{"compound": "AgAlSeS", "space_group": "I212121", "method": "r2SCAN+rVV10, harmonic", "lowest zone-center optical phonon frequency from r2SCAN (imaginary modes shown as negative) [cm^-1]": 10, "largest vibrational wavenumber at the Brillouin-zone centre (r2SCAN, LO shift omitted) [cm^-1]": 437, "ω_min at cell-doubling q-points (r2SCAN, negative if imaginary) [cm^-1]": 24, "maximum phonon wavenumber at the r2SCAN level [cm^-1]": 475}
{"compound": "AlMnFe2", "space_group": "I4/mmm", "method": "DFT-r2SCAN", "spectral width of the hyperbolic region [eV]": 0.00, "CIE 1976 a,b chroma": 5, "CIELAB L*": 79, "a*": 5, "b* value": -1, "minimum principal-axis plasma energy ħω_p,min [eV]": 1.74}
{"compound": "Ga2BaAs2O7", "space_group": "R32", "system": "(0001) slab", "method": "DFT-r2SCAN", "remark": "may be polar", "surface energy [J m⁻²]": 1.89}
{"compound": "Co3Fe4", "space_group": "R-3m", "method": "r2SCAN, Reuss's bound at 300 K", "bulk modulus (Reuss bound) at 300 K calculated with r²SCAN [GPa]": 191.8}
{"compound": "Al3Ba3N5", "space_group": "P-1", "method": "DFT-r2SCAN", "density [g cm⁻³]": 5.25, "formation energy ΔE_cp relative to the most competing phases [meV per atom]": 42, "atomization energy per atom [eV/atom]": 4.89}
{"compound": "Cu2Ba4O7", "space_group": "P2_1/c", "method": "phonons at Γ and the response to a field (r2SCAN+U)", "static relative permittivity supplied to AMSET": 15.2, "effective polar optical phonon energy ħω_po [meV]": 39}
{"compound": "InSeCl", "space_group": "P2_1/c", "method": "HSE06+D3", "magnetic moment per atom [Bohr magnetons per atom]": 0.00}
{"compound": "K3SiTe3", "space_group": "C2/m", "method": "r2SCAN+rVV10", "shear modulus [GPa]": 11, "elastic modulus [GPa]": 26}
{"compound": "Tb5S7", "space_group": "C2/m", "method": "r2SCAN+rVV10", "mean atomic volume [A^3/atom]": 22.8}
{"compound": "TiHfO4", "space_group": "P2_12_12", "system": "(101) slab", "method": "DFT-r2SCAN", "surface energy [J m⁻²]": 1.24}
{"compound": "SnAlV4", "space_group": "Cmmm", "method": "DFT-r2SCAN", "magnetic moment per atom [Bohr magnetons per atom]": 0.00}
{"compound": "Sn3BaO4", "space_group": "P-62c", "method": "r2SCAN+rVV10", "maximum M_2 (longitudinal acoustic mode) [10⁻¹⁵ s³/kg]": 50.65, "largest Brillouin scattering figure of merit n⁷p²/ρv [10⁻⁹ m² s/kg]": 706.2, "pressure coefficient of the mean refractive index [10⁻³ per GPa]": 28.28, "stress-optical constant C_max [per TPa]": 27.7}
{"compound": "Zn5In2Te8", "space_group": "I-4m2", "method": "phonons at Γ and the response to a field (r2SCAN+rVV10)", "static relative permittivity supplied to AMSET": 11.7, "effective polar optical phonon energy ħω_po [meV]": 19}
{"compound": "PtLi2", "space_group": "P6/mmm", "method": "PBEsol, harmonic", "lowest zone-centre optic phonon wavenumber calculated with PBEsol (negative when imaginary) [cm^-1]": -37, "ω_max(Γ) (PBEsol, no NAC) [cm^-1]": 502, "lowest cell-doubling zone-boundary phonon frequency from PBEsol (imaginary frequencies given as negative) [cm^-1]": 44, "highest phonon frequency calculated with PBEsol [cm^-1]": 512}
{"compound": "monoclinic AlNbO4", "space_group": "C2/m", "method": "Boltzmann equation in r2SCAN", "fractional contribution of intermode tunnelling to κ_ph at T = 300 K from the phonon Boltzmann equation in r2SCAN [%]": 2.35, "lattice thermal conductivity anisotropy ratio κ_max/κ_min at 300 K (BTE, r2SCAN)": 1.44, "lowest directional κ_L at 300 K (r2SCAN, phonon BTE) [W/(m K)]": 14.72, "mean relative phonon linewidth at 300 K (r2SCAN) [%]": 1.3, "direction-averaged lattice contribution to the thermal conductivity at 300 K from Boltzmann transport theory at the r2SCAN level [W/(m K)]": 17.06, "measured": "thermal conductivity 2 W/(m K) (polycrystal, 90.6% dense, 298 K, laser flash with DSC heat capacity)"}
{"compound": "Cu2MgGeTe4", "space_group": "I-42m", "method": "r2SCAN+rVV10", "max. principal κ_L (300 K, BTE, r2SCAN) [W/(m K)]": 6.68}
{"compound": "Ti2MnS6", "space_group": "P-3m1", "system": "wavelength: 155", "method": "HSE06 with independent particles, at long wavelengths", "static refractive index (HSE06, independent-particle approximation)": 3.35, "HSE06 independent-particle birefringence in the long-wavelength limit": 0.787}
{"compound": "Zn2Cd2Te3Se", "space_group": "C2", "method": "r2SCANh", "mean atomic volume [A^3/atom]": 30.0}
{"compound": "As2SO6", "space_group": "P2_12_12", "method": "DD-r2SCANH with spin-orbit coupling", "calculated VBM–CBM gap [eV]": 7.21}
{"compound": "VNiLiO4", "space_group": "P4_122", "system": "temperature: 300", "method": "Boltzmann equation in PET-OMat, on a structure that the potential relaxed and DFT didn't", "remark": "without scattering by spins", "κ_lat along the b axis at 300 K from the phonon Boltzmann equation with a machine-learned potential [W/(m K)]": 4.11, "lattice thermal conductivity along the c axis at 300 K (BTE, MLIP) [W/(m K)]": 4.44}
{"compound": "AgGaTe2", "space_group": "I-42d", "system": "temperature: 300", "method": "Boltzmann equation in r2SCAN+rVV10", "direction-averaged lattice contribution to the thermal conductivity at 300 K from Boltzmann transport theory at the r2SCAN level [W/(m K)]": 1.57, "lowest directional κ_L at 300 K (r2SCAN, phonon BTE) [W/(m K)]": 1.52, "lattice thermal conductivity anisotropy ratio κ_max/κ_min at 300 K (BTE, r2SCAN)": 1.05, "mean relative phonon linewidth at 300 K (BTE, r2SCAN) [%]": 3.32, "fractional contribution of intermode tunnelling to κ_ph at T = 300 K from the phonon Boltzmann equation in r2SCAN [%]": 5.75, "measured": "thermal conductivity 1.7 W/(m K) (polycrystal, 300 K)"}
{"compound": "Al2GaTi", "space_group": "P4/mmm", "system": "spin-orbit: if heavy", "method": "anisotropic Eliashberg theory in r2SCAN", "anisotropic Eliashberg T_c (r2SCAN, with any spin-orbit correction) [K]": 1.0}
{"compound": "AlPdHo", "space_group": "Pnma", "method": "DFT-r2SCAN", "formation energy per atom [eV/atom]": -0.94}
{"compound": "Sr2SCl2", "space_group": "R-3m", "system": "temperature: 300", "method": "Boltzmann equation in the hybrid HSE06+D3", "direction-averaged lattice thermal conductivity κ_lat at 300 K from the HSE06 phonon BTE [W/(m K)]": 3.48, "lowest directional lattice thermal conductivity at 300 K from the Boltzmann transport equation with HSE06 [W/(m K)]": 1.30, "ratio of maximum to minimum directional lattice thermal conductivity at 300 K from the Boltzmann transport equation with HSE06": 3.52, "average fractional linewidth Γ/ω at T = 300 K from the HSE06 phonon BTE [%]": 2.02, "κ_C/(κ_P + κ_C) at 300 K (phonon BTE, HSE06) [%]": 3.19}